When AuSbSe$_2$ (C2/m, monoclinic) is calculated with GGA-PBE, the D$_{calc}$ is 8.288 g/cm³, the avg. NN distance r$_{NN}$ is 2.778 Å, the length of lattice vector a is 7.238 Å, the b is 4.068 Å, the lattice parameter c is 7.081 Å and the ∠(a, c) of the conventional cell is 113.6 °. We ran GGA-PBE on TaWC2 (Imma) and found that its D$_{calc}$ is 14.86 g/cm³, its avg. NN distance r$_{NN}$ is 2.208 Å, its length of lattice vector a is 6.269 Å, its b is 8.859 Å and its lattice parameter c is 6.258 Å. We ran GGA-PBEsol on PdNiGeSi (Pmn2$_1$, orthorhombic) and found that its D$_{calc}$ is 7.942 g/cm³, its avg. NN distance r$_{NN}$ is 2.363 Å, its length of lattice vector a is 3.408 Å, its b is 5.503 Å, its lattice parameter c is 5.928 Å and its Pd-site bond length averaged over the 10 nearest neighbours is 2.615 Å. We ran rVV10 on BaSe2SnTe (No. 160) and found that its D$_{calc}$ is 5.552 g/cm³, its avg. NN distance r$_{NN}$ is 3.169 Å, its length of lattice vector a is 4.805 Å, its lattice parameter c is 24.30 Å and its Ba-site bond length averaged over the 3 nearest neighbours is 3.269 Å. When HgMnSi (F-43m, cubic) is calculated with GGA-PBE (remark: not the ground state), the D$_{calc}$ is 7.690 g/cm³, the avg. NN distance r$_{NN}$ is 2.709 Å, the length of lattice vector a is 6.257 Å and the Hg-site bond length averaged over the 8 nearest neighbours is 2.709 Å. When CsSnClBr$_2$ (P4/mmm, tetragonal) is calculated with GGA-PBE, the D$_{calc}$ is 3.786 g/cm³, the avg. NN distance r$_{NN}$ is 3.116 Å, the length of lattice vector a is 5.924 Å, the lattice parameter c is 5.586 Å and the Sn-site bond length averaged over the 6 nearest neighbours is 2.906 Å. We ran GGA-PBE on AgCuAu$_2$ (P4/mmm, tetragonal) and found that its D$_{calc}$ is 14.30 g/cm³, its avg. NN distance r$_{NN}$ is 2.759 Å, its length of lattice vector a is 2.936 Å, its lattice parameter c is 7.613 Å and its Au-site bond length averaged over the 13 nearest neighbours is 2.904 Å. When wurtzite magnesium telluride (Cmc21 symmetry before relaxation) is calculated with GGA-PBE, the D$_{calc}$ is 3.660 g/cm³, the avg. NN distance r$_{NN}$ is 2.817 Å, the length of lattice vector a is 4.607 Å, the lattice parameter c is 7.499 Å and the minimum pair distance r$_{min}$ around Mg sites is 2.817 Å. Experiment gives it a density of 3.85 g/cm³ (wurtzite) and a = 4.54, c = 7.39 Å (wurtzite, 298 K). When CeB$_2$C$_2$ (P4/mbm, tetragonal) is calculated with GGA-PBE, the D$_{calc}$ is 5.663 g/cm³, the avg. NN distance r$_{NN}$ is 1.777 Å, the length of lattice vector a is 5.377 Å, the lattice parameter c is 3.768 Å and the Ce-site bond length averaged over the 16 nearest neighbours is 2.785 Å. As measured, it has a = 5.395, c = 3.865 Å (tetragonal, 300 K, neutron powder diffraction). When NdB6 (Pm-3m) is calculated with GGA-PBE (remark: not the ground state), the D$_{calc}$ is 4.917 g/cm³, the avg. NN distance r$_{NN}$ is 1.849 Å, the length of lattice vector a is 4.133 Å and the Nd-site bond length averaged over the 24 nearest neighbours is 3.037 Å. In the lab, it shows a density of 4.93 g/cm³ (cubic, 298 K) and a = 4.126 Å (CaB6 type, single crystal, X-ray diffraction). When Na$_3$Li$_3$Bi$_2$ (P3m1, trigonal) is calculated with GGA-PBE, the D$_{calc}$ is 3.983 g/cm³, the avg. NN distance r$_{NN}$ is 3.009 Å, the length of lattice vector a is 5.169 Å, the lattice parameter c is 9.149 Å and the Bi-site bond length averaged over the 11 nearest neighbours is 3.203 Å. We ran GGA-PBEsol on TiHfCN (R3m, rhombohedral) and found that its D$_{calc}$ is 9.757 g/cm³, its avg. NN distance r$_{NN}$ is 2.186 Å, its length of lattice vector a is 3.125 Å, its lattice parameter c is 15.24 Å and its Ti-site bond length averaged over the 6 nearest neighbours is 2.175 Å. When zirconium disilicide (Fddd, orthorhombic) is calculated with r2SCAN meta-GGA, the D$_{calc}$ is 4.918 g/cm³, the avg. NN distance r$_{NN}$ is 2.653 Å, the length of lattice vector a is 5.108 Å, the b is 8.702 Å, the lattice parameter c is 8.956 Å and the minimum pair distance r$_{min}$ around Zr sites is 2.712 Å. Experiment gives ZrSi2 (orthorhombic, Cmcm) a density of 4860 kg/m³. We ran DFT-LDA on In$_4$NAsSb$_2$ (R3m, rhombohedral) and found that its D$_{calc}$ is 6.081 g/cm³, its avg. NN distance r$_{NN}$ is 2.492 Å, its length of lattice vector a is 4.194 Å, its lattice parameter c is 42.57 Å and its mean first-shell distance at the In site is 2.567 Å. When Pb$_2$ZrSnO$_6$ (P4/mmm, tetragonal) is calculated with GGA-PBEsol, the D$_{calc}$ is 8.672 g/cm³, the avg. NN distance r$_{NN}$ is 2.207 Å, the length of lattice vector a is 4.115 Å, the lattice parameter c is 8.145 Å and the Zr-site bond length averaged over the 6 nearest neighbours is 2.059 Å. When WPI (P-6m2) is calculated with rev-vdW-DF2, the D$_{calc}$ is 9.294 g/cm³, the avg. NN distance r$_{NN}$ is 2.631 Å, the length of lattice vector a is 3.375 Å, the lattice parameter c is 12.38 Å and the W-site bond length averaged over the 6 nearest neighbours is 2.631 Å. We ran GGA-PBEsol on dhcp copper and found that its D$_{calc}$ is 9.320 g/cm³, its avg. NN distance r$_{NN}$ is 2.518 Å, its length of lattice vector a is 2.523 Å, its lattice parameter c is 8.214 Å and its Cu-site bond length averaged over the 12 nearest neighbours is 2.520 Å. Experiment gives Cu (fcc, Fm-3m) a density of 8.94 g/cm³. When Al$_8$PAs$_7$ (Pm, monoclinic) is calculated with GGA-PBE, the D$_{calc}$ is 3.452 g/cm³, the avg. NN distance r$_{NN}$ is 2.457 Å, the length of lattice vector a is 6.984 Å, the b is 4.034 Å, the lattice parameter c is 13.38 Å and the ∠(a, c) of the conventional cell is 100.0 °. We ran GGA-PBE on TaVSe5 (Pm) and found that its D$_{calc}$ is 4.486 g/cm³, its avg. NN distance r$_{NN}$ is 2.360 Å, its b is 4.031 Å, its lattice parameter c is 7.942 Å, its ∠(a, c) of the conventional cell is 100.3 ° and its V-site bond length averaged over the 6 nearest neighbours is 2.584 Å. We ran DFT-LDA on WMo (Cmmm, orthorhombic) and found that its D$_{calc}$ is 15.31 g/cm³, its avg. NN distance r$_{NN}$ is 2.699 Å, its length of lattice vector a is 3.118 Å, its b is 4.406 Å, its lattice parameter c is 4.418 Å and its minimum pair distance r$_{min}$ around W sites is 2.699 Å. When ZrNbBSi (R3m, rhombohedral) is calculated with GGA-PBE, the D$_{calc}$ is 5.898 g/cm³, the avg. NN distance r$_{NN}$ is 2.420 Å, the length of lattice vector a is 3.405 Å, the lattice parameter c is 18.77 Å and the B-site bond length averaged over the 6 nearest neighbours is 2.371 Å. When CuAuO2 (R-3m) is calculated with GGA-PBE, the D$_{calc}$ is 8.251 g/cm³, the avg. NN distance r$_{NN}$ is 1.917 Å, the length of lattice vector a is 3.530 Å, the lattice parameter c is 16.36 Å and the Au-site bond length averaged over the 6 nearest neighbours is 2.235 Å. When alpha-PbO2-type tin(IV) oxide (Pbcn, orthorhombic) (under an applied pressure of 8 GPa) is calculated with GGA-PBE, the D$_{calc}$ is 7.064 g/cm³, the avg. NN distance r$_{NN}$ is 2.033 Å and the Sn-site bond length averaged over the 7 nearest neighbours is 2.238 Å. Measurements on SnO2 (cassiterite, P42/mnm) at ambient pressure find a density of 6.95 g/cm³ (single crystal). We ran GGA-PBEsol on strontium zirconium trioxide (Imma, orthorhombic) and found that its D$_{calc}$ is 5.477 g/cm³, its avg. NN distance r$_{NN}$ is 2.170 Å, its length of lattice vector a is 5.801 Å, its b is 8.145 Å, its lattice parameter c is 5.822 Å and its minimum pair distance r$_{min}$ around Zr sites is 2.089 Å. Experiment gives SrZrO3 (Pnma) a density of 5.45 g/cm³.